Calculated properties

formula & space group & case & theory & remark & result & experiment \\
\hline
Ti₃Ta₂NbRu₆ & #107 & - & r²SCAN & - & a 4.399 Å; cell parameter along the c axis 18.71 Å & - \\
copper(III) fluoride (CuF₃) & - & free-standing 2D crystal & HISS & - & calculated largest energy gap near the Fermi level 4.604 eV; calculated energy separation between the highest filled and lowest empty states 4.604 eV; largest single-site spin moment (m_max) 1.336 μB & - \\
Zr₂TiGeO₈ & #65 & N_O (next to 1 Ge and 2 Zr), 1 out of 32 & r2SCAN+D3(BJ) & doubtful: it includes the strain energy of another functional's geometry & substitution energy E_sub 5.02 eV & - \\
SnS2 & Fd-3m & Fe substituting for Sn, 25% Fe & PBEsol & doubtful & calculated largest energy gap near the Fermi level 0.293 eV & undoped SnS2 (P-3m1): band gap 2.34 eV (indirect absorption edge at 5-300 K) \\
GeSi₃C₃Sn & #38 & As_C (4-fold site), 1 out of 12 & HSE06 & - & electronic density of states near the Fermi level (within about 0.4 eV) 0.077 states/eV per atom & - \\
Cs₃La₃Te₅S & #8 & - & r²SCAN & - & calculated bandgap energy 2.05 eV & - \\
germanium(IV) sulfide (GeS₂) & #122 & Cu_Ge, 1 out of 10 & mBEEF & - & calculated largest energy gap near the Fermi level 2.329 eV; calculated energy separation between the highest filled and lowest empty states 0.000 eV & undoped GeS2 (amorphous): optical gap 3.07 eV \\
ZrSnPtSeS5 & Cm & - & rev-vdW-DF2 & - & ΔH_f -0.84 eV per atom & - \\
FrInO₂ & #122 & V_In[0], supercell size: 32 atoms & HSE06 & - & calculated energy separation between the highest filled and lowest empty states 0.000 eV; net magnetic moment of the simulation cell (spin only) 3 μB; largest single-site spin moment (m_max) 0.590 μB & - \\
Cs6Na3Ir3O2Cl16 & P1 & middle pair & PET-OMat-S (machine-learned potential) & - & defect pairing energy (negative when pairing is favourable) -0.033 eV & - \\
Hf₂Zr₂Nb₃N₇(100) surface & #12 & 9.9 Å thin film & r²SCAN & - & E_surf 2.12 J m-2 & - \\
IrCo₂ & #12 & - & r²SCAN & - & electronic density of states near the Fermi level (within about 0.2 eV) 0.729 states/eV per atom; spin polarization near the Fermi level -52.49 %; largest single-site spin moment (m_max) 1.998 μB & - \\
dinickel silicide (Ni₂Si) & - & film with its surfaces parallel to the (100) planes, around 8 Å in thickness & LDA & - & E_vac − E_F 5.05 eV & - \\
Heusler ScPd₂Sn(110) surface & - & 11.5 Å thin film & PBEsol & - & E_vac − E_F 4.02 eV & - \\
Cu₃ZnSn₂O₆ & #99 & - & rev-vdW-DF2 & - & atomic volume 14.6 A^3/atom & - \\
Fr2AgBiCl6 & Fm-3m & - & PBEsol & - & calculated largest energy gap near the Fermi level 1.609 eV; calculated energy separation between the highest filled and lowest empty states 1.609 eV & - \\
Co₂Pd₅AuNi₆ & #5 & - & HSE06 & - & largest single-site spin moment (m_max) 2.333 μB & - \\
Tl₂ZrS₃ & #11 & - & revPBE0 & - & calculated largest energy gap near the Fermi level 2.133 eV; calculated energy separation between the highest filled and lowest empty states 2.133 eV & - \\
AgBO2 & C2/c & (001) surface, 3.8 Å film & HSE12 & - & calculated minimum direct band gap 5.036 eV & - \\
hexagonal germanium oxide & - & Cd_Ge, 16.7% Cd substitution & LDA & - & calculated largest energy gap near the Fermi level 2.246 eV; calculated energy separation between the highest filled and lowest empty states 0.107 eV & undoped GeO2 (hexagonal, quartz type, P3121): band gap 6.6 eV \\
Mg₅NiO₆ & #12 & - & PBEsol+DMFT & - & maximum long-time d-shell magnetic moment in the paramagnetic phase 1.883 μB; highest instantaneous on-site magnetic moment of the d electrons 1.913 μB & - \\
Ca₃AuSn₃Ge₂ & #157 & V_Sn[0], supercell size: 27 atoms & r²SCAN & - & maximum host-atom displacement 0.220 Å & - \\
Cs₂IrClBr₅(100) surface & #107 & 3.7 Å thin film & HSE06 & - & E_vac − E_VBM 6.70 eV & - \\
CrCo₂Ge & #225 & - & PBEsol & - & atomic volume 11.3 A^3/atom & - \\